Simulation summary

| formula | symmetry | system | functional | remark | result | lab value |
|---|---|---|---|---|---|---|
| Si2GeO6 | C222 | (001) biaxial strain, ε∥ = +1.6%, ε⊥ = 0 | DFT (PBEsol) | - | electron effective mass 0.53 mₑ | - |
| ReAuO4 | I41/a | - | LAK | - | electron effective mass 0.63 mₑ | - |
| rock-salt aluminium nitride | - | - | DFT (PBE) | - | incompressibility 252 GPa | bulk modulus 221 GPa (rock-salt, high-pressure phase, zero-pressure value, energy-dispersive XRD) |
| MoWO6 | C2/m | - | DFT (PBEsol) | doubtful: it includes the strain energy of another functional's geometry | relative energy with respect to the Cmm2 (form 1) polymorph 60.38 meV per atom | - |
| ZnMnNa2As2 | P-4m2 | using the Na2MnZnSb2 cell parameters | DFT (PBE) | - | magnetization M 0.00 μB per atom | - |
| MnP2GeS6 | - | two-dimensional (2D) nanosheet, using the MnP2GeSe6 cell parameters | DFT (PBEsol) | - | electron affinity 4.72 eV | - |
| TaSiC2 | P3m1 | - | LAK | - | density of states within about 0.4 eV of the Fermi energy 0.177 states/eV per atom | - |
| willemite-II trisilicon tetranitride | I-43d | (001) biaxial strain, ε∥ = +3%, ε⊥ = 0 | GFN1-xTB (tight binding) | doubtful | directional harmonic mean hole mass ⟨1/mh*⟩⁻¹ 2.557 mₑ | - |
| NbTaLi2O6 | R3 | ε_biax = +1% in the (0001) plane | DFT (PBEsol) | - | atomic volume 10.7 Å3/atom | - |
| SnRuSr2O6 | I4/m | under uniaxial strain of +1.6% in the [001] direction | DFT (r2SCAN) | - | magnetization M 0.20 μB per atom | - |
| PdPtGeSi | Pm | at 10 GPa | DFT (PBE) | - | unit-cell edge length a 5.614 angstrom; unit-cell parameter b 3.541 angstrom; unit-cell parameter c 6.068 angstrom; ρ 11.07 g/cc; average nearest-neighbor distance 2.442 angstrom; minimum first-shell coordination distance d_min of Pt 2.411 angstrom | - |
| GeBiSbTe4 | - | two-dimensional (2D) nanosheet, +4.8% equibiaxial in-plane strain | DFT-LDA | doubtful | WF 5.69 eV | - |
| yttrium monoaluminate (YAlO3) | R32 | ε_biax = -2% in the (0001) plane | MACE-MPA-0 (machine-learned potential) | - | atomic volume 11.5 Å3/atom | unstrained YAlO3 (P63/mmc): volume 12.34 Å³/atom (diffraction) |
| Cd4S2SeTe | C2/m | - | DFT-LDA | - | atomic volume 21.3 Å3/atom | - |
| MoWGe2Si2 | Amm2 | - | DFT (r2SCAN) | doubtful | density of states within about 0.2 eV of the Fermi energy 0.103 states/eV per atom | - |
| cuprite (red copper oxide) | - | under uniaxial strain of -3% in the [111] direction | PBE+D3 | - | atomic volume 13.2 Å3/atom | unstrained Cu2O (Pn-3m): volume 12.97 Å³/atom (diffraction) |